Calculated properties

Experiment gives unstrained CsPbF3 (Pm-3m) a density of 6 g/cm³. According to PBE, cubic CsPbF3 (space group Pm-3m) (+0.75% biaxial strain in the (001) plane) has a density of 5.539 g/cm³, a mean distance to the nearest neighbour of 2.659 Å, a shortest distance from Cs to its first shell of neighbours of 3.472 Å, a longest distance from Cs to its first shell of neighbours of 3.491 Å and a strain normal to the (001) plane of -0.338 %.
At the r2SCAN level, Al3BN4 (space group Pm) (pressure: 6 GPa) shows a calculated smallest direct gap of 4.945 eV.
According to LDA, VMoS2Se2 (space group P-6m2) has a net magnetic moment of 0.00 μB per atom.
At the SevenNet-0 (machine-learned potential) level, ZrTaSi4 (space group Amm2) shows a volume of 16.0 Å³ per atom.
According to PBE, In4TeSe2S (space group Cm) has a mean electron effective mass of 0.50 electron masses.
According to SevenNet-l3i5+D3(BJ) (machine-learned potential), Ti2HfBa3O9 (space group P4mm) (-2.4% biaxial strain parallel to (001)) (remark: doubtful) has an energy relative to the unstrained cell of 14.47 meV/atom and a mean in-plane stress, positive in tension of -6.715 GPa.
At the r2SCAN level, an atomically thin sheet of SnHgS2 (remark: doubtful) shows an ionization potential of 5.27 eV.
In experiments on Se (P3221), the C33 is 74.1 GPa, the C44 is 18.3 GPa (at room temperature, on a single crystal), the Poisson's ratio is 0.27, the longitudinal speed of sound is 3350 m/s (293 K) and the Debye temperature is 150 K (hexagonal, low-temperature value). In experiments on Se (amorphous), the transverse speed of sound is 0.96 km/s (290 K). At the PBE level, trigonal Se (space group P3221) (remark: doubtful: it relaxed to a cell whose proportions differ from the given one's by over 8%) shows an elastic constant C33 of 70.29 GPa, an elastic constant C44 of 11.84 GPa, a Poisson's ratio (Hill average) of 0.224, a longitudinal speed of sound in a polycrystal of 2.019 km/s, a transverse speed of sound in a polycrystal of 1.204 km/s and an elastic Debye temperature of 128.2 K.